Calculated properties

Compound & Space group & System & observed & Theory & Remark & Valence band maximum below the vacuum level [eV] \\
\hline
HfSe$_{6}$Zr$_{2}$ & R$\bar{3}$, #148 & sheet, 3L & - & PBE+D3(BJ) & - & 5.46 \\
AgReO4 & I41/a & (001) surface, 8.7 Å film & - & BLYP & - & 7.38 \\
monoclinic ClKO$_{3}$ & - & (010) face, slab thickness = 16.8 Å & - & HSE06@PBE & - & 7.79 \\
SnGeS2Se2 & Pm & sheet, 1 layer & - & r2SCAN+D3(BJ) & doubtful & 6.43 \\
ordered In$_{0.5}$Al$_{0.5}$P$_{0.5}$Sb$_{0.5}$ & R3m, #160 & (11$\bar{2}$0) face, slab thickness = 10.7 Å & - & revTPSS & - & 5.05 \\
zinc-blende GaP & - & (110) face, slab thickness = 9.6 Å & ionisation energy = 6.01 eV ((110) face) & PBEsol+D3 & - & 5.33 \\
HfO2 & Pbca & (001) surface, 5.1 Å film & - & HSE06@PBE & - & 8.47 \\
AlIn$_{2}$N$_{3}$ & Imm2, #44 & (010) face, slab thickness = 5.1 Å & - & PBE & - & 4.65 \\